## La2Zn5Al3 (P-4m2), at 3 GPa
HSE06 hybrid DFT results
calculated band gap: 0.00 eV

## PbRuO3 (No. 11), under an applied pressure of 2 GPa
HSE06+D3 results
calculated band gap: 1.04 eV

## 4H-tin disulfide, under an applied pressure of 8 GPa
DD-RSH-CAM results
calculated band gap: 1.59 eV
experiment: SnS2 (4-layer polytype, P63mc) at ambient pressure: band gap = 2.22 eV (optical absorption)

## Li2KICl2 (No. 121)
DFT (PBEsol) results
calculated band gap: 4.40 eV

## Ru2CoAl2 (No. 139)
PBEsol+SOC results
calculated band gap: 0.00 eV

## TiVRh (No. 13), biaxial ε∥ = +1.5%, (001) plane
r2SCAN meta-GGA results
calculated band gap: 0.00 eV

## anti-K2NiF4-type Ca4Bi2O, +4.5% biaxial strain in (100), no Poisson relaxation
DFT (PBEsol) results
calculated band gap: 0.62 eV

## gold(III) chloride (No. 14), ε = -1.5% along [100], all other strain components zero
GW (G0W0@r2SCAN) results
calculated band gap: 3.55 eV

## CrV2MoN4 (No. 164), P-3m1 atomic arrangement with 18% mixed pairs
v2-sregTM results
calculated band gap: 0.00 eV

## Ba2TiPbO6 (No. 123)
r2SCAN meta-GGA results
calculated band gap: 0.38 eV

## Ba2CdS3 (No. 62)
BLYP results
calculated band gap: 2.01 eV

## V2IrNi2Si4 (No. 156), under uniaxial strain of +2% in the [0001] direction
AM05+SOC results
calculated band gap: 0.00 eV

## anatase TiO2 (I41/amd), -1% uniaxial strain along [100]
HSE06 hybrid DFT results
calculated band gap: 3.77 eV
experiment: unstrained TiO2 (anatase, I41/amd): band gap = 3.14 eV (powder, single-beam photoacoustic spectroscopy)

## chalcopyrite-type CuPN2
HSE06 hybrid DFT results
calculated band gap: 3.36 eV

## Li4Ba2SrCaBi4 (C2/m)
DD-RSH-CAM results
calculated band gap: 0.76 eV

## IGZO (No. 160)
DFT-LDA results
calculated band gap: 1.16 eV
experiment: InGaZnO4 (R-3m): band gap = 3.5 eV (single crystal)